Simulation summary

Within r²SCAN, SrCdSnO4 [P21/c] is found to have a ΔH$_{f}$ of -2.08 eV/atom. C$_{4}$H$_{8}$S$_{2}$ [No. 2] was studied in r2SCAN+rVV10, where its magnetic moment equals 0.00 Bohr magnetons per atom. Within r²SCAN, cubic double perovskite Pb$_{2}$ScSbO$_{6}$ is found to have a theoretical E$_{gap}$ of 3.25 eV. TiP$_{2}$Se$_{3}$S$_{3}$ [No. 147] was studied in HSE, where its theoretical E$_{gap}$ equals 1.98 eV. Th$_{2}$SbTe [No. 123] was studied in r²SCAN, where its ΔH$_{f}$ equals -1.11 eV/atom. When BaAg2Ge2 (I4/mmm) is measured, the volume is 22.42 Å³/atom (diffraction). BaAg$_{2}$Ge$_{2}$ [No. 139] was studied in GGA-PBEsol, where its volume per atom equals 22.1 Å3/atom. Pd$_{2}$InBi$_{2}$ [No. 123] was studied in r²SCAN, where its magnetic moment equals 0.00 Bohr magnetons per atom. Within GGA-PBEsol, AgOs$_{3}$O$_{9}$ [No. 191] is found to have a mass per unit volume of 8.04 g/cc and an electronic DOS g(E$_{F}$) of 0.48 per eV per atom. AgV2Se4 [I41/amd] was studied in r2SCAN+rVV10, where its ΔH$_{f}$ equals -0.70 eV/atom. NaAuSb [No. 62] was studied in PBE0, where its magnetic moment equals 0.00 Bohr magnetons per atom. Within r2SCAN+rVV10, FeV$_{2}$Se$_{4}$ [No. 12] is found to have a magnetic moment of 0.00 Bohr magnetons per atom. Rb2ScCl5 [P4/mmm] was studied in r2SCAN+rVV10, where its magnetic moment equals 0.00 Bohr magnetons per atom.